compound; space group; case; method; remark; volume [Å³ per atom]; measured
WTiO4; #65; ε_[001] = +3%, uniaxial; PBE; -; 11.2; -
Li2FeCuO4; #119; ε_[001] = -1.5%, uniaxial; PET-OMat-S (machine-learned potential); -; 8.9; -
zinc metasilicate; #72; +3% equibiaxial strain in (001); MACE-MPA-0+D3(BJ) (machine-learned potential); doubtful: it relaxed to a cell whose proportions differ from the given one's by over 8%; 13.3; unstrained ZnSiO3 (C2/c): volume = 11.05 Å³/atom (diffraction)
Ce3Tl; Pm-3m; +3% biaxial strain in the (001) plane; PBEsol; -; 26.8; -
GaBAsSb; #156; -; PBEsol; -; 19.4; -
PbHg5Se6; P3m1; -; PBE; -; 32.4; -
cubic hafnium oxide; #225; -; LDA; -; 10.3; volume = 11.15 Å³/atom (diffraction)
HfNb3N4; #166; under an applied pressure of 8 GPa; PET-MAD-S 1.6 (machine-learned potential); -; 10.7; -
Li5Sb; #155; +1.6% equibiaxial strain in (0001); PET-MAD-S 1.6 (machine-learned potential); -; 18.7; -
CrTiCN; #8; +2% equibiaxial strain in (001); MACE-MPA-0 (machine-learned potential); -; 9.0; -
In6P5As; #156; -; PBEsol+D3; -; 25.3; -
NbSi7C4Ge4; P3m1; -; rev-vdW-DF2; -; 14.9; -